According to r²SCAN, Sc3AlCrN5 in Cm has an atomic volume of 11 Å³/atom. According to r²SCAN, SrNbVO6 in No. 123 has an atomic volume of 13 Å³/atom. According to r2SCAN+U, FeMoO3 in No. 2 has an atomic volume of 11 Å³/atom. According to r2SCAN+rVV10, AgCuPtS2 in No. 14 has an atomic volume of 17 Å³/atom. At the r2SCAN+rVV10 level, BiP2O6F in No. 132 shows an atomic volume of 15 Å³/atom. At the r²SCAN level, Cs2SrSnI6 in No. 14 shows an atomic volume of 47 Å³/atom. At the r²SCAN level, Sr2Lu2O5 in P2/c shows an atomic volume of 16 Å³/atom. According to r2SCAN+rVV10, IrI2Br2 in No. 71 has an atomic volume of 33 Å³/atom. At the r²SCAN level, Ca2WAl in Imma shows an atomic volume of 29 Å³/atom. According to r2SCAN+rVV10, Cu2MoTe5 in P-1 has an atomic volume of 27 Å³/atom. Experiment gives GeS2 (I-42d) a volume of 22.88 Å³/atom (diffraction). According to r2SCAN+rVV10, GeS2 in No. 137 (no spin) has an atomic volume of 22 Å³/atom. At the r2SCAN+rVV10 level, CaLa2IrO6 in P21/c shows an atomic volume of 14 Å³/atom.